Calculated properties

compound  space group  case  experimental value  method  remark  result
monoclinic ordered Al0.25Ga0.75Te0.75Se0.25  Cm  -  -  rev-vdW-DF2  -  unit-cell parameter a 6.960 Å; unit-cell edge length b 4.026 Å; lattice parameter c 16.74 Å; mass per unit volume 4.943 g/cm^3; avg. NN distance rNN 2.553 Å; average distance d_avg from Te to the 3 nearest atoms 2.671 Å
Ti2Rh  I4/mmm  Nb substituting for Ti, 2.78% Nb  -  r2SCAN  -  unit-cell parameter a 3.050 Å; lattice parameter c 9.828 Å; mean dopant-site bond length (CN = 14) 2.907 Å; relative change in mean atomic volume 0.262 %
monoclinic V6PdPtSi4  Pm  -  -  r2SCAN  -  unit-cell parameter a 5.251 Å; unit-cell edge length b 4.036 Å; lattice parameter c 7.600 Å; mass per unit volume 7.444 g/cm^3; avg. NN distance rNN 2.465 Å; cell angle beta (conventional cell) 94.84 degrees
tetragonal RuTaBa2O6  P4/mmm  nitrogen at the oxygen position (next to 2 Ta), 1 out of 24  -  r2SCAN  -  unit-cell parameter a 5.747 Å; lattice parameter c 4.051 Å; mean dopant-site bond length (CN = 2) 1.949 Å; relative change in mean atomic volume -0.154 %
Ru3Sn7  Im-3m  -  a = 9.353 Å (293 K, diffraction)  r2SCAN  -  unit-cell parameter a 9.405 Å
HfZrAsP  P-6m2  -  -  r2SCAN  -  unit-cell parameter a 3.737 Å; lattice parameter c 12.63 Å; mass per unit volume 8.168 g/cm^3; avg. NN distance rNN 2.624 Å; shortest interatomic distance d_min 2.563 Å
Ca3MgO4  Cmmm  Se substituting for O (next to 5 Ca and 1 Mg), 1 in 16  -  HSE06  -  unit-cell parameter a 6.828 Å; unit-cell edge length b 9.287 Å; lattice parameter c 3.477 Å; mean dopant-site bond length (CN = 6) 2.638 Å; relative change in mean atomic volume 8.375 %
orthorhombic IrMo3Ta4  Pmmm  -  -  r2SCAN  -  unit-cell parameter a 3.226 Å; unit-cell edge length b 4.527 Å; lattice parameter c 9.029 Å
MgCd5Te6  P-4m2  Se substituting for Te (site 1 of 3), 1 in 12  -  r2SCAN  -  unit-cell parameter a 4.607 Å; lattice parameter c 19.47 Å; mean dopant-site bond length (CN = 4) 2.690 Å; relative change in mean atomic volume -1.616 %
2H-MoSe2  -  rhodium at the molybdenum position, 1 out of 8  -  r²SCAN+D3(BJ)  -  unit-cell parameter a 3.316 Å; lattice parameter c 12.96 Å; mean dopant-site bond length (CN = 6) 2.539 Å; relative change in mean atomic volume 0.534 %
monoclinic GaSiP  Cm  -  -  HSE06  -  unit-cell parameter a 6.665 Å; unit-cell edge length b 3.848 Å; lattice parameter c 9.754 Å; mass per unit volume 3.512 g/cm^3; avg. NN distance rNN 2.328 Å; average distance d_avg from Ga to the 4 nearest atoms 2.377 Å
Au3Sb2  Ibam  Sn substituting for Sb, 1 in 12  -  r2SCAN  -  unit-cell parameter a 6.689 Å; unit-cell edge length b 11.40 Å; lattice parameter c 5.906 Å; mean dopant-site bond length (CN = 7) 2.882 Å; relative change in mean atomic volume -0.044 %
zinc blende AlAs  -  -  a = 5.631 Å (cubic)  r2SCAN  -  unit-cell parameter a 5.677 Å
rhombohedral ZnLaPS  R-3m  -  -  HSE06  -  unit-cell parameter a 4.368 Å; lattice parameter c 33.85 Å; mass per unit volume 4.763 g/cm^3; avg. NN distance rNN 2.592 Å; shortest interatomic distance d_min 2.458 Å
hexagonal InCuSc  P6_3/mmc  -  -  r2SCAN  -  unit-cell parameter a 4.499 Å; lattice parameter c 6.399 Å
trigonal Mo3TaSSe7  P3m1  -  -  r²SCAN+D3(BJ)  -  unit-cell parameter a 3.325 Å; lattice parameter c 25.70 Å
tetragonal NiZnYGe2  I-4m2  -  -  r2SCAN  -  unit-cell parameter a 4.015 Å; lattice parameter c 10.39 Å; mass per unit volume 7.100 g/cm^3; avg. NN distance rNN 2.561 Å; shortest interatomic distance d_min 2.428 Å
orthorhombic Ag3PSe4  Pmn2_1  -  -  r2SCAN  -  unit-cell parameter a 7.956 Å; unit-cell edge length b 7.344 Å; lattice parameter c 6.674 Å
trigonal Al13Ba7  P-3m1  silicon at the aluminum position (6-fold site), 1 out of 26  -  PBEsol  -  unit-cell parameter a 5.942 Å; lattice parameter c 16.92 Å; mean dopant-site bond length (CN = 6) 3.019 Å; relative change in mean atomic volume -0.485 %
tetragonal NpOBr  P4/nmm  -  -  rev-vdW-DF2  -  unit-cell parameter a 3.986 Å; lattice parameter c 7.309 Å; mass per unit volume 9.523 g/cm^3; avg. NN distance rNN 2.600 Å; average distance d_avg from Br to the 17 nearest atoms 3.476 Å
GeSb2Te4  R3m  W substituting for Sb (site 2 of 2), 1 in 8  -  r²SCAN+rVV10  -  unit-cell parameter a 4.205 Å; lattice parameter c 42.63 Å; mean dopant-site bond length (CN = 6) 2.816 Å; relative change in mean atomic volume -1.374 %
monoclinic Pt2ScY  P2_1/m  palladium at the platinum position (10-fold site), 1 out of 16  -  r2SCAN  -  unit-cell parameter a 5.741 Å; unit-cell edge length b 4.534 Å; lattice parameter c 6.544 Å; mean dopant-site bond length (CN = 10) 2.959 Å; relative change in mean atomic volume -0.058 %
TlSe-type In0.5Ga0.5Te  -  -  -  r2SCAN  -  unit-cell parameter a 8.540 Å; lattice parameter c 6.785 Å
monoclinic Ca2Sr5  C2/c  -  -  r2SCAN  -  unit-cell parameter a 18.76 Å; unit-cell edge length b 7.221 Å; lattice parameter c 10.93 Å; mass per unit volume 2.326 g/cm^3; avg. NN distance rNN 4.121 Å; cell angle beta (conventional cell) 92.65 degrees
D019 Ir3W  P6_3/mmc  indium at the tungsten position, 1 out of 6  -  r2SCAN  -  unit-cell parameter a 5.520 Å; lattice parameter c 4.422 Å; mean dopant-site bond length (CN = 12) 2.793 Å; relative change in mean atomic volume 1.018 %
L12 CrPt3  Pm-3m  Ge substituting for Cr, 1 in 8  -  r2SCAN  -  unit-cell parameter a 3.901 Å; mean dopant-site bond length (CN = 12) 2.767 Å; relative change in mean atomic volume 0.519 %
monoclinic ordered Sn0.4Ge0.6S0.2Te0.8  Cm  -  -  r2SCAN  -  unit-cell parameter a 7.732 Å; unit-cell edge length b 20.84 Å; lattice parameter c 4.562 Å
tetragonal Ge3C2  I-4m2  indium at the germanium position (site 1 of 4), 3.33% In-doped  -  r2SCAN  -  unit-cell parameter a 3.372 Å; lattice parameter c 24.37 Å; mean dopant-site bond length (CN = 4) 2.202 Å; relative change in mean atomic volume 1.091 %
tetragonal Al8Pt  I4/mmm  -  -  r2SCAN  -  unit-cell parameter a 8.400 Å; lattice parameter c 3.950 Å
beta-SrCN2  R-3m  -  a = 3.973, c = 15.028 Å (293 K, diffraction)  r2SCAN  -  unit-cell parameter a 3.972 Å; lattice parameter c 15.10 Å
tetragonal GaZn4Zr5  P4/mmm  -  -  PBEsol  -  unit-cell parameter a 3.079 Å; lattice parameter c 18.83 Å; mass per unit volume 7.325 g/cm^3; avg. NN distance rNN 2.873 Å; shortest interatomic distance d_min 2.863 Å
trigonal CoLa6Te2  P31m  yttrium at the lanthanum position (13-fold site), 1 out of 18  -  r2SCAN  doubtful: the cells may differ in a second way, such as a distortion that only some of them made, so their differences needn't come from the stated change  unit-cell parameter a 8.814 Å; lattice parameter c 4.047 Å; mean dopant-site bond length (CN = 13) 3.601 Å; relative change in mean atomic volume -0.250 %